Simulation summary

Ag1 Ga3 Sb2 Te2 [P$\bar{4}$m2]; HSE; calculated direct band gap: 0.54 eV
LiBeP [P4/nmm], element: P; GGA-PBEsol; mean ³¹P NMR shielding constant: 727 ppm; spread of ³¹P magnetic shielding constants among crystallographic sites: 0 ppm
Cu1 Li1 Mn5 Te8 [P3m1]; r²SCAN (remark: the magnetic order is undecided); net magnetic moment μ: 1.40 μB/atom
HfGeTe4 [Cmc21]; HSE; calculated band-gap energy: 0.70 eV [lab value: band gap = 0.6 eV (UV-vis-NIR absorption)]
Ga1 Mn1 Si1 [I4/mmm], (001) surface, no spin; r²SCAN; work function φ: 3.54 eV
TiSiO4 [Cmc21]; HSE; calculated direct band gap: 3.78 eV
Si1 Te1 Ti1 [P$\bar{3}$m1]; Ziman's formula (on r2SCAN's electron-phonon coupling, with PBEsol's spin-orbit correction); temperature coefficient of the phonon-limited resistivity at 300 K (r2SCAN, with any spin-orbit correction): 0.367 % per K
Ag2 Hg1 [Immm]; r2SCAN+rVV10; shear modulus G: 22 GPa; Young's modulus E: 62 GPa
O4 S5 Sc1 Th4 [I4/mmm]; r2SCAN+rVV10; net magnetic moment μ: 0.00 μB/atom
Dy1 Mg3 [Fm$\bar{3}$m]; r2SCAN, quasi-harmonic to first order; α$_V$/3 at 300 K (r2SCAN): 17.1 ×10⁻⁶ K⁻¹; mean linear CTE (300–1000 K, r2SCAN): 17.9 ×10⁻⁶ K⁻¹; average Grüneisen parameter at 300 K (r2SCAN): 1.33; isochoric temperature derivative of pressure at 300 K from r2SCAN: 2.15 MPa/K
Ga1 S4 Sc5 [I4/m]; r²SCAN; atomic volume: 18.4 Å³ per atom
CrVO4 [Cmmm]; r²SCAN; shear modulus G: 115 GPa; Young's modulus E: 300 GPa
BaCaSi [Pnma]; r²SCAN; net magnetic moment μ: 0.00 μB/atom
Mg12 S23 [P3]; HSE; E$_{form}$: -1.04 eV per atom
As4 Cu3 Mg2 Ta1 [P$\bar{4}$2m], gap: HSE06, wavelength: 589, thickness: 500; r2SCAN with independent particles and HSE06's gap, at long wavelengths; long-wavelength refractive index (IPA): 3.15; static birefringence Δn (IPA): 0.115
O1 Se1 Zn2 [I$\bar{4}$2d]; Boltzmann equation in r2SCAN; relative coherence contribution to the lattice thermal conductivity at 300 K (BTE, r2SCAN): 1.43 %; ratio of largest to smallest principal lattice thermal conductivity at 300 K from the phonon Boltzmann equation at the r²SCAN level: 1.13; minimum over directions of the lattice thermal conductivity κ$_l$ at 300 K from r2SCAN Boltzmann transport: 10.82 W/mK; r2SCAN average phonon linewidth-to-frequency ratio at 300 K: 1.0 %; r²SCAN-calculated mean κ$_{ph}$ at 300 K: 11.3 W/mK
Cs2 Ir1 Na1 Pd3 Te6 [R$\bar{3}$m], (0001) surface; r2SCAN+rVV10 (remark: may be polar); surface energy per unit area: 0.39 J m-2
TlBi2 [P-3m1]; optB86b-vdW; calculated density: 10.02 g/cm³; DOS at the Fermi level: 0.553 per eV per atom
Mg1 O6 Rh2 Ti1 [R3]; r2SCAN+U; shear modulus G: 87 GPa; Young's modulus E: 228 GPa
Al6 Co5 Fe5 Si4 [I$\bar{4}$]; GGA-PBEsol; bulk modulus B: 225 GPa
Cd1 O4 Sc2 [Pnma]; r2SCAN with independent particles and HSE06's gap; reciprocal dispersive power: 33.0
N2 Nb2 Sc1 [P$\bar{3}$m1]; r2SCAN+D4; atomic volume: 12.5 Å³ per atom
Sr8Ni7H24 [P-3m1]; r2SCAN, from the optical spectrum; free-carrier plasma frequency ω$_p$: 1.53 eV
Fe2 Nb4 O11 Sr3 [P4/mmm], wavelength: 633, thickness: 10; r²SCAN; minimum plasma energy over polarizations: 0.40 eV; intermediate-to-maximum principal plasma frequency ratio: 1; reflectance R at λ = 633 nm: 24 %; −Re(ε)/Im(ε) at a wavelength of 633 nm: 0.00; color coordinate L*: 53; a* (+ red, − green): 1